Calculated properties

potassium sodium palladium sulfide (KNaPdS2) (Cmc2_1), neutral sodium vacancy (V_Na), 50-atom host supercell, chemical potentials taken from the elemental phases
functional: PET-OMat-S (machine-learned potential)
formation energy E_f: 1.81 eV

MgAl2B6 (P6/mmm), (10-10) surface, 13.6 Å film
functional: MS-B86bl
remark: doubtful
WF: 4.92 eV

wolframite-type nickel tungstate
functional: r²SCAN
remark: not the ground state
volume: 10.6 Å³/atom
measured: volume 10.65 Å³/atom (diffraction)

LuPd2Au2 intermetallic (C2/m)
functional: r2SCAN+SOC
remark: doubtful: it includes the strain energy of another functional's geometry
ΔE_mix vs. I4/m LuPd4 and I4/m LuAu4: -36.25 meV per atom

ordered Sn0.3Ge0.1Si0.6 (Cm), gallium at the tin position (Ga_Sn) (site 1 of 3), site fraction 1/9
functional: HSE
remark: doubtful: it includes the strain energy of another functional's geometry
substitution energy: 0.12 eV

neptunium diantimonide (NpSb2) (Cmce)
functional: SOGGA
density of states N(E) averaged over approximately E_F ± 0.4 eV: 2.259 states/eV per atom
degree of spin polarisation around E_F: 84.98 %
maximum spin magnetic moment on a single atom: 3.638 Bohr magnetons
measured: ordered moment 1.9 μB (LaSb2 type, for Np)

WMo8 intermetallic (I4/mmm)
functional: r²SCAN
a: 9.459 Å
c-axis length: 3.153 Å

S1 Sb1 Sc4 Te3 (Cm)
functional: HSE
volume: 25.8 Å³/atom

titanium (Ti) (P6/mmm)
functional: r2SCAN+D3(BJ)
density of states N(E) averaged over approximately E_F ± 0.4 eV: 1.003 states/eV per atom

lanthanum yttrium telluride (LaY3Te4) (Cmmm), neutral nitrogen interstitial (N_i), 48-atom supercell
functional: r²SCAN
maximum host-atom displacement Δr_max: 0.492 Å

Ge2 Mo1 Si4 Ta2 (C2), neutral silicon vacancy (V_Si) (next to 2 Ge, 3 Mo, 3 Si and 2 Ta), 27-atom host supercell, chemical potentials taken from the elemental phases
functional: HSE
remark: doubtful: it includes the strain energy of another functional's geometry
formation energy E_f: 1.56 eV

magnesium nickel arsenide (Mg2Ni3As) (R-3m), manganese at the nickel position (Mn_Ni), site fraction 1/12
functional: PBEsol+SOC
density of states N(E) averaged over approximately E_F ± 0.4 eV: 0.514 states/eV per atom
net spin magnetic moment per cell: 2.551 Bohr magnetons
maximum spin magnetic moment on a single atom: 2.737 Bohr magnetons
maximum absolute local orbital moment: 0.019 Bohr magnetons

ordered Cd0.6Zn0.4Te(100) surface (I-4m2), 8.9 Å thin film
functional: HSE
calculated direct band gap: 2.286 eV
measured: Cd0.6Zn0.4Te (alloy, F-43m): band gap 1.84 eV (film, 4.5 K, exciton photoluminescence plus binding energy)

ordered In0.5Ga0.5Se (Pmma), free-standing 2D crystal, thickness of 2 layers
functional: DFT-LDA
harmonic average of the effective mass of holes over crystal directions: 2.522 m_0

In5AlPSb5 (P1), neutral P-on-Sb antisite (site 2 of 5), 36-atom cell, from the pure elements
functional: GGA-PBEsol
formation energy E_f: -0.11 eV

MnCo2Sn (Fm-3m), In substituting for Mn, 1 in 8
functional: GGA-PBEsol
density of states N(E) averaged over approximately E_F ± 0.4 eV: 0.477 states/eV per atom
degree of spin polarisation around E_F: 38.89 %
net spin magnetic moment per cell: 36.2 Bohr magnetons
maximum spin magnetic moment on a single atom: 3.209 Bohr magnetons

Ca2MgNi2 intermetallic (Immm), (100) facet, 10.3 Å thin film
functional: OFR2
remark: doubtful: it includes the strain energy of another functional's geometry
γ_surf: 1.00 J/m2

MnFeCoPt (P4mm)
functional: GGA-PBEsol
a: 2.727 Å
c-axis length: 19.55 Å

TiNbMn4 (P-3m1)
functional: GGA-PBEsol
calculated band-gap energy: 0.00 eV

Pd6AuIn5 (Immm), (001) surface, 6.8 Å film
functional: r²SCAN
γ_surf: 0.90 J/m2

ZrFeGa5 intermetallic (P4/mmm)
functional: HSE
density of states N(E) averaged over approximately E_F ± 0.4 eV: 0.283 states/eV per atom

Ba1 Bi4 Cl2 O6 (I4/mmm), neutral oxygen vacancy (V_O) (next to 2 Bi), 26-atom supercell
functional: r2SCAN+D3(BJ)
density of states N(E) averaged over approximately E_F ± 0.4 eV: 0.093 states/eV per atom

Pt1 S1 Si1, (100) thin film, ≈9 Å thick, S → O substitution at the outermost S sites
functional: N12-SX
calculated band-gap energy: 0.85 eV

NiCu5 intermetallic (Amm2), (010) facet, 6.3 Å thin film
functional: r²SCAN
density of states N(E) averaged over approximately E_F ± 0.2 eV: 0.413 states/eV per atom